Calculated properties

PBE run on cubic indium bromide InBr [Pm-3m] finished: atomic volume = 32.2 Å³ per atom; vs experiment: InBr (Cmcm): volume 32.67 Å³/atom (diffraction)
SevenNet-l3i5 (machine-learned potential) run on orthorhombic barium silver tin sulfide BaAg2SnS4 [I222], +0.5% (001) biaxial strain finished: strain energy = 0.203 meV/atom, ⟨σ∥⟩ (tension positive) = 0.258 GPa
optB88-vdW run on Sc2SeTe2, 2D slab, +3% in-plane uniaxial strain perpendicular to the shortest lattice vector finished: theoretical band gap = 0.77 eV
SevenNet-0 (machine-learned potential) run on tetragonal strontium hafnium titanium oxide Sr3HfTi2O9 [P4/mmm], P = 8 GPa finished: atomic volume = 12.4 Å³ per atom